Compound	Symmetry	System	measured	Method	Remark	Result
TaCs3S2Se2	Fmm2	under biaxial strain of +1% in the (001) plane	-	DFT-HSE06	without LO-TO splitting	highest phonon wavenumber at q = 0 (without LO–TO splitting) 436 1/cm
PdNiMo2Ti8	I4/mmm	-	-	DFT-PBEsol	without LO-TO splitting	highest phonon wavenumber at q = 0 (without LO–TO splitting) 284 1/cm
Sn4CdS3Se2	I4mm	-	-	optB88-vdW	-	D(E) averaged from about 0.2 eV below to about 0.2 eV above EF 0.039 states/eV per atom
pyrochlore indium disilicate	-	-	-	DFT (LDA)	-	formation enthalpy -2.61 eV per atom
ordered MgSe0.5S0.5	P4/mmm	3/3 SL	-	MS-PBEl	-	average volume per atom 19.4 Å³ per atom
AuTa	P4/nmm	uniaxial [100] strain of +2.4%, laterally clamped	-	PET-OMAD-S (machine-learned potential)	-	lowest Γ-point phonon frequency excluding acoustic modes (imaginary reported as negative) 45.06 1/cm
VPb2O4	I4/mmm	-	-	PET-OMat-S (machine-learned potential)	-	lowest Γ-point phonon frequency excluding acoustic modes (imaginary reported as negative) -75.09 1/cm
PbGe7	Pmm2	-	-	PET-OMat-S (machine-learned potential)	without LO-TO splitting	highest phonon wavenumber at q = 0 (without LO–TO splitting) 264 1/cm
Cu2HgSnTe4	I-42m	+1.5% shear strain between [110] and [001]	-	HSEsol	-	calculated VBM–CBM gap 0.27 eV
W3S8O	Cmmm	pressurized to 2 GPa	-	DFT-HSE06	-	calculated VBM–CBM gap 0.00 eV
ZnS	P63mc	+1% uniaxial strain along [1-100]	unstrained ZnS (16-layer polytype, P63mc): volume = 19.78 Å³/atom (diffraction)	DFT-PBEsol	-	average volume per atom 19.3 Å³ per atom
SnGe5	P3m1	at 6 GPa	-	DFT-PBEsol	-	average volume per atom 22.8 Å³ per atom
gray arsenic	R-3m	[11-20] axis strained uniaxially by -3%	-	HSE06+D3(BJ)	-	lowest Γ-point phonon frequency excluding acoustic modes (imaginary reported as negative) 185.0 1/cm
Al3GaBAs5	R3m	under biaxial strain of -1.5% in the (0001) plane	-	MVS	-	calculated VBM–CBM gap 0.99 eV
FrBr2	C2/m	-	-	DFT-r2SCAN	-	average volume per atom 47.3 Å³ per atom
Na3AuI2	I4/mmm	-	-	PET-MAD-S 1.6 (machine-learned potential)	-	formation enthalpy -1.09 eV per atom